At the PET-MAD-S 1.6 (machine-learned potential) level, tetragonal SnP shows an atomic volume of 22.4 A^3/atom. According to DFT (LDA), NbOI2 [C2, No. 5] (-3% uniaxial strain along [001]) (remark: doubtful) has an atomic volume of 25.5 A^3/atom. At the DFT-PBE level, AgLiGeS3 [P2_1, No. 4] (+2% biaxial strain in the (001) plane) shows an atomic volume of 22.3 A^3/atom. At the RPBE level, CuTa [Pm-3m] shows an atomic volume of 15.4 A^3/atom. According to GFN1-xTB (tight binding), the titanium indium nitride Ti3InN4 [Pm-3m, No. 221] has an atomic volume of 8.5 A^3/atom. At the PET-MAD-S 1.6 (machine-learned potential) level, Li2TaNbO6 [C2] (+1% uniaxial strain along [001]) shows an atomic volume of 12.0 A^3/atom. According to DFT-PBEsol, Mo6SnS8 [R-3] (-1.6% uniaxial strain along [0001]) has an atomic volume of 17.8 A^3/atom. In experiments on unstrained Mo6SnS8 (R-3), the volume is 18.39 Å³/atom (diffraction). At the DFT-PBEsol level, Ti3P2S3 [P-62m] shows an atomic volume of 16.2 A^3/atom. According to vdW-DF-cx, the cesium copper fluoride Cs2CuF6 [Fm-3m, No. 225] (-1% uniaxial strain along [111]) (remark: doubtful) has an atomic volume of 18.2 A^3/atom. Experiment gives unstrained Cs2CuF6 (Fm-3m) a volume of 19.41 Å³/atom (diffraction). According to PBE+D3(BJ), TiSnSe4 [P2/m] (-1% biaxial strain in the (100) plane) has an atomic volume of 23.1 A^3/atom. According to SCAN, rock salt SrTe [Fm-3m, No. 225] has an atomic volume of 37.6 A^3/atom. According to MEAM (force field), the Fe-Co-Ni compound Fe2CoNi5 [Pmmm, No. 47] (-2.4% biaxial strain in the (100) plane) has an atomic volume of 11.0 A^3/atom. At the PET-OMat-S (machine-learned potential) level, the Ti-Ru-Rh-Al compound Ti3Ru5RhAl3 [P4mm, No. 99] (+1.5% uniaxial strain along [100]) shows an atomic volume of 14.2 A^3/atom. According to BLYP, NaZnP [P63mc] has an atomic volume of 24.1 A^3/atom. At the DFT (LDA) level, Fe2Co3Ni3 [P-4m2] (+1% biaxial strain in the (001) plane) shows an atomic volume of 10.3 A^3/atom. At the DFT-PBE level, the Co-Al compound CoAl [P2/m, No. 10] shows an atomic volume of 12.0 A^3/atom.